moly disulfide, sheet, -1.2% in-plane biaxial strain | HSE06@PBE | E_vac − E_VBM 6.03 eV
orthorhombic Ba₂ZrTiO₆ (Pmm2), -0.75% equibiaxial strain in (001) | AM05 | computed band gap 2.26 eV [observed: unstrained Ba2ZrTiO6 (alloy, Pm-3m): band gap 3.3 eV (diffuse reflectance)]
rhombohedral MoRh (R3̄m), under biaxial strain of +2% in the (0001) plane, other dimensions fixed | PET-OMAD-S (machine-learned potential) | E_strained − E_unstrained 19.54 meV/atom | mean biaxial stress (tension positive) 10.85 GPa
ordered Sn₀.₅Ge₀.₅Te, sheet, +2% in-plane biaxial strain | revPBE | orientationally averaged effective hole mass (harmonic average) 0.153 m_e